According to BEEF-vdW, a neutral Ca vacancy in Ca2AuCu (P4/mmm) (32-atom cell) has a N(E) within ~0.4 eV of EF of 0.636 states/eV per atom. At the DFT-PBEsol level, the δ-chromium metal (001) surface (6.2 Å slab) shows a N(E) within ~0.2 eV of EF of 1.187 states/eV per atom. According to PET-MAD-S 1.6 (machine-learned potential), rhombohedral Mg₂Cd₃SSe₄ (R3m) has a lowest zone-center optical phonon frequency (negative if imaginary) of 26.62 cm^-1. According to PET-OMat-S (machine-learned potential), tetragonal Fe₁₃Co₃ (P4/mmm) has a cell volume per atom of 11.5 Å³ per atom. According to rVV10, UCuPO (P4/nmm) has a N(E) within ~0.2 eV of EF of 1.173 states/eV per atom, a spin polarization P close to the Fermi level of 95.68 % and a maximum site-projected spin moment of 1.659 Bohr magnetons. In the lab, UCuPO (P4/nmm) shows an ordered moment of 2.42 μB (for U, 2 K, neutron powder diffraction). According to DFT (r2SCAN), a substitutional sulfur impurity at the chlorine site (3-fold site) in orthorhombic K₄W₂OCl₁₀ (Fmmm) (1 out of 20) has a N(E) within ~0.4 eV of EF of 0.507 states/eV per atom. At the hybrid DFT (HSE06) level, the (100) surface of Fe4ZnGa (C2/m) (3.5 Å film) shows a computed energy gap of 0.00 eV. At the hybrid DFT (HSE06) level, the rhombohedral ordered Rb₂S₀.₅Se₀.₅ (11-20) surface (R-3m) (11.0 Å slab) shows a mean nearest-neighbour distance of 3.320 Å, an extent of the slab's atomic coordinates along the surface normal of 8.482 Å and a smallest interatomic separation of 3.249 Å. According to DFT (LDA), triclinic CaSb₂F₁₂ (P-1) has a cell volume per atom of 13.2 Å³ per atom. According to DFT (r2SCAN), trigonal Sc₃HfAl₈ (P3m1) has a cell parameter a of 5.294 Å and a c-axis lattice parameter of 8.754 Å. At the hybrid DFT (HSE06) level, a sheet of orthorhombic NaSnBr₃ (sodium tin bromide) (Cmc2₁) (2L) shows an electron affinity (EA) of 3.74 eV. At the hybrid DFT (HSE06) level, the tetragonal NiZnAl₄ (110) surface (I4₁/amd) (8.2 Å slab) shows an E_vac − EF of 4.47 eV. According to PET-OMat-S (machine-learned potential), Ba3Mg2As4 (C2/m) has a ΔHf of -0.98 eV per atom. At the GAM level, tetragonal MnCo₅Ga₂ (I4/mmm) shows a magnetization M of 1.25 μB/atom. At the PBEsol+SOC level, a substitutional chromium impurity at the gallium site in zinc-blende gallium(III) nitride (dopant: Cr, 12.5%) (remark: doubtful) shows a computed widest band gap in the vicinity of the Fermi level of 0.846 eV. In the lab, undoped GaN (zincblende, F-43m) shows a band gap of 3.23 eV (direct, modulated photoreflectance). According to hybrid DFT (HSE06), tetragonal MnNiCu₂ (I-4m2) has a computed energy gap of 0.00 eV. At the DFT (r2SCAN) level, In2GaAs2Sb (P-3m1) shows a lowest zone-center optical phonon frequency (negative if imaginary) of 48.75 cm^-1. At the DD-RSH-CAM level, a substitutional boron impurity at the aluminum site (site 1 of 3) in orthorhombic GaAl₅As₆ (C222) (1 out of 10) shows a computed widest band gap in the vicinity of the Fermi level of 1.849 eV and a computed occupied-unoccupied gap of 1.849 eV. According to PET-OMat-S (machine-learned potential), the tetragonal Sc₃Ru₂Cu (110) surface (P4/mmm) (6.8 Å slab) has a surface energy of 1.61 J m⁻². At the DFT-PBEsol level, a neutral missing indium atom in rhombohedral ordered In₀.₅Ga₀.₅P (R-3m) (32-atom supercell) (remark: doubtful: the moment doesn't fit the electron count, so bands are partly filled on this k-mesh) shows a computed occupied-unoccupied gap of 0.000 eV. At the rMS-RPBEl level, a substitutional iridium impurity at the antimony site in rhombohedral SnSb₂Te₄ (R-3m) (1 out of 8) shows a computed widest band gap in the vicinity of the Fermi level of 0.209 eV and a computed occupied-unoccupied gap of 0.209 eV. According to DFT-PBEsol, a neutral missing ruthenium atom in tetragonal Ru₂RhAl₃ (P4/mmm) (24 atoms per supercell, pure elements as reference) has an energy of formation of 1.42 eV. According to DFT-PBEsol, a neutral missing zinc atom (site 1 of 2) in monoclinic Mg₃Zn₄O₇ (C2/m) (42 atoms per supercell, pure elements as reference) has an energy of formation of 4.58 eV. At the MS1 level, triclinic Be₂SnSiSb₂As₂ (P1) shows a cell volume per atom of 23.4 Å³ per atom.